MgCd$_2$Hg$_3$Te$_6$ (space group P3m1, trigonal) was studied in HSE06 hybrid DFT, where its calculated VBM–CBM gap equals 0.64 eV.
Within HSE06 hybrid DFT, SrCaGe (space group F$\bar{4}$3m, cubic) (at the lattice parameters of SrCaSi) is found to have a calculated VBM–CBM gap of 0.91 eV.
RuAl3 (space group Pmmn) was studied in DFT (PBEsol), where its calculated VBM–CBM gap equals 0.00 eV.
ZnN6 (space group C2) (+3% uniaxial strain along [100]) was studied in r2SCAN meta-GGA, where its calculated VBM–CBM gap equals 3.87 eV.
Within HSE06 hybrid DFT, Sr4PBiO (space group I4mm) is found to have a calculated VBM–CBM gap of 1.71 eV.
Within HSE06 hybrid DFT, BaY$_2$S$_2$Se$_2$ (space group Cccm, orthorhombic) (at the lattice parameters of BaIn$_2$S$_2$Se$_2$) is found to have a calculated VBM–CBM gap of 2.85 eV.
Pb$_3$SiGe$_4$ (space group R3m, rhombohedral) was studied in HSE06 hybrid DFT, where its calculated VBM–CBM gap equals 0.00 eV.
Within WC, Hf$_2$Ge (space group I4/mcm, tetragonal) (+3% [100] uniaxial strain) is found to have a calculated VBM–CBM gap of 0.00 eV. In the lab, unstrained Hf2Ge (I4/mcm) shows a band gap of 0 eV (metallic, no gap).
Within evGW@r²SCAN, Ga$_2$SbP (space group P$\bar{4}$m2, tetragonal) is found to have a calculated VBM–CBM gap of 1.00 eV.
Within M06-SX, SrGe2Se3 (space group P-3m1) is found to have a calculated VBM–CBM gap of 1.60 eV.
Within rev-vdW-DF2, W$_4$Pd (space group Fmmm, orthorhombic) is found to have a calculated VBM–CBM gap of 0.00 eV.
Within HSE06 hybrid DFT, Cd4STe3 (space group Amm2) is found to have a calculated VBM–CBM gap of 1.10 eV.
Within r²SCAN+SOC, orthorhombic NiGe (space group Pnma) (+1.6% biaxial strain in the (010) plane) is found to have a calculated VBM–CBM gap of 0.00 eV.
LiIn$_2$SbTe$_2$ (space group I$\bar{4}$m2, tetragonal) was studied in RS-DDH, where its calculated VBM–CBM gap equals 1.09 eV.
Within HSE06 hybrid DFT, Al2CMn2Y (space group P4/mmm, no. 123) (remark: doubtful: the cell isn't fully relaxed) is found to have a calculated VBM–CBM gap of 0.00 eV.
CaAuSb (space group P63mc) (+2.4% uniaxial strain along [1-100], other dimensions held) was studied in revTPSS, where its calculated VBM–CBM gap equals 0.00 eV.